DFT results

* blue gold (AuIn2): CHGNet 0.3.0 (machine-learned potential) bulk modulus 41 GPa
* WMoS3Se (Cm), -3% biaxial strain in the (100) plane: PBE+D3(BJ) lattice constant a 25.36 Å, lattice constant b 3.087 Å, lattice constant c 5.347 Å, density 7.386 g/cm³, mean distance to the nearest neighbour 2.406 Å, shortest distance from W to its first shell of neighbours 2.379 Å
* hafnium tungsten oxide HfWO5 (I4mm): MACE-MPA-0 (machine-learned potential) lowest optical phonon at the zone centre (negative if imaginary) -131.0 cm⁻¹
* HfZr3S2Se6 (Pm): PBE+D3(BJ) volume 23.7 Å³ per atom
* yttrium indium copper oxide YIn2Cu3O6 (C2/m), +2.4% uniaxial strain along [001]: HSE06 computed band gap 2.33 eV
* CoCuGeSi (Pmc2_1), +2.4% uniaxial strain along [010]: PET-OMat-S (machine-learned potential) energy relative to the unstrained cell 2.173 meV/atom, uniaxial stress, positive in tension 2.033 GPa
* TlGaSSe, isolated sheet: PBE (remark: doubtful) electron affinity 4.85 eV
* intermetallic YGa6 (Pm-3m): PBEsol formation energy 0.48 eV per atom
* AlB2P3 (P3m1): rVV10 volume 16.4 Å³ per atom
* yttrium scandium indium nitride YScIn2N4 (Cm), +1% biaxial strain in the (100) plane: PBE computed smallest direct gap 1.034 eV
* LaInOTe (R3m): PBEsol electron effective mass 0.37 electron masses
* SbVS4 (P-6m2): LDA (remark: doubtful: it includes the strain energy of another functional's geometry) formation energy -0.43 eV per atom
* intermetallic Ni2PdSn (Fm-3m): optB88-vdW volume 14.4 Å³ per atom
* MoTa2VO8 (Cm), +1% biaxial strain in the (001) plane, other dimensions held: PBE density of states within about 0.4 eV of the Fermi level 0.312 states/eV per atom, spin polarisation near the Fermi level -3.53 %, largest spin moment on one atom 1.556 μB, energy relative to the unstrained cell 2.826 meV/atom, mean in-plane stress, positive in tension 3.155 GPa
* Sn4Se3S (Pm-3m): PBE lattice constant a 6.005 Å, density 5.704 g/cm³, mean distance to the nearest neighbour 3.003 Å, shortest distance from S to its first shell of neighbours 3.003 Å, longest distance from S to its first shell of neighbours 3.003 Å
* Ga4P3As (P-4m2), -0.8% biaxial strain in the (001) plane: GFN1-xTB (tight binding) volume 22.7 Å³ per atom
* C, sheet, -2% uniaxial strain in its plane, at right angles to a shortest lattice vector: PBE (remark: doubtful: the k-mesh, or the interpolation on it, may be too coarse) energy relative to the unstrained cell 10.67 meV/atom, uniaxial stress, positive in tension -6.878 N/m
* Ge2S2TeSe, sheet, +1.6% biaxial strain in its plane: r2SCAN (remark: doubtful) work function 4.99 eV
* Ba2ZrGeO6 (Amm2): MACE-MPA-0 (machine-learned potential) lowest optical phonon at the zone centre (negative if imaginary) 85.92 cm⁻¹
* SnGeSe2 (R-3m), +1.5% uniaxial strain along [1-100]: HSE06 (remark: doubtful: the step to a band edge, which was taken from another method's bands, may not hold here) computed band gap 0.00 eV
* titanium chromium oxide TiCr3O6 (R3), +2% uniaxial strain along [1-100]: MACE-MPA-0 (machine-learned potential) energy relative to the unstrained cell 2.206 meV/atom, uniaxial stress, positive in tension 3.349 GPa
* silver bismuth gallium oxide Ag2BiGaO4 (P-3m1): MACE-MPA-0 (machine-learned potential) elastic constant C44 15.00 GPa, Poisson's ratio (Hill average) 0.391, longitudinal speed of sound in a polycrystal 4.113 km/s, transverse speed of sound in a polycrystal 1.738 km/s, elastic Debye temperature 234.7 K
* copper indium aluminum oxide Cu2InAlO4 (C2/m), +1.6% uniaxial strain along [010], other dimensions held: LDA energy relative to the unstrained cell 1.748 meV/atom, uniaxial stress, positive in tension 3.411 GPa
* zirconium tin telluride ZrSnTe4 (P2/m), +3% uniaxial strain along [001], other dimensions held: PBE+D3(BJ) computed band gap 0.00 eV
* gallium(II) sulfide, isolated sheet, -1.5% uniaxial strain in its plane, at right angles to a shortest lattice vector: PBEsol energy relative to the unstrained cell 1.835 meV/atom, uniaxial stress, positive in tension -1.304 N/m
* alpha-germanium telluride (R3m), -0.8% biaxial strain in the (11-20) plane: PBEsol lowest optical phonon at the zone centre (negative if imaginary) 72.37 cm⁻¹
* Cs2LiMnC6N6 (Fm-3m), -2% uniaxial strain along [110]: PBE volume 19.3 Å³ per atom; vs experiment: unstrained Cs2LiMnC6N6 (Fm-3m): volume = 18.96 Å³/atom (diffraction)
* intermetallic Co3Fe (Pm-3m): PBEsol magnetic moment 1.83 μB per atom
* aluminum lead niobium oxide AlPb2NbO6 (I4mm), Amm2 order with 100% unlike pairs: HSE06 (remark: doubtful: it includes the strain energy of another functional's geometry) energy relative to the Pmm2 order -1.903 meV/atom
* thallium lithium copper oxide TlLi2CuO2 (I4mm): PBEsol formation energy -1.21 eV per atom
* Sr4RhTaO8 (C2/m): MACE-MPA-0 (machine-learned potential) formation energy -2.70 eV per atom
* In2GaN2As (Imm2): PBEsol (remark: doubtful) shear modulus (Hill average) 47.56 GPa, Young's modulus (Hill average) 124.4 GPa, Poisson's ratio (Hill average) 0.308, Vickers hardness (empirical estimate) 7.182 GPa, longitudinal speed of sound in a polycrystal 5.171 km/s, transverse speed of sound in a polycrystal 2.724 km/s